orthorhombic HfSnSe2S (Pnma, orthorhombic) / HSE06+D3 / theoretical E_gap: 1.1 eV
orthorhombic CsAlPoTe (Fmmm, orthorhombic) / HSEsol / theoretical E_gap: 2.2 eV
molybdomenite (lead selenite) / HSE06 / theoretical E_gap: 4.1 eV [experiment: band gap 3.17 eV]
hexagonal LaAcCl6 (P-6, hexagonal) / HSE06 / theoretical E_gap: 6.0 eV
triclinic K2Be5H12 (P1, triclinic) / HSE06 / theoretical E_gap: 6.1 eV
monoclinic Cu2SiS3 (Cc) / HSEsol / theoretical E_gap: 2.6 eV [experiment: band gap 2.56 eV (powder)]
triclinic Y2Th5O13 (P1, triclinic) / r2SCAN / theoretical E_gap: 4.1 eV
orthorhombic BaAg2SnS4 (I222, orthorhombic) / r2SCAN / theoretical E_gap: 0.8 eV [experiment: band gap 1.77 eV (powder, UV-Vis-NIR diffuse reflectance)]
tetragonal Cr2Co4GeTe (P4/mmm, tetragonal) / PBE / theoretical E_gap: 0.0 eV
tetragonal Sr2HgP2 (I4/mmm, tetragonal) / HSE06 / theoretical E_gap: 0.8 eV
Ruddlesden-Popper barium orthoplumbate (I4/mmm, tetragonal), start: r²SCAN / GW (G₀W₀@r²SCAN) / theoretical E_gap: 2.7 eV [experiment: band gap 1.45 eV (powder, diffuse reflectance)]
rhombohedral Ag3AsSe3 (R3c, rhombohedral) / r2SCAN / theoretical E_gap: 1.0 eV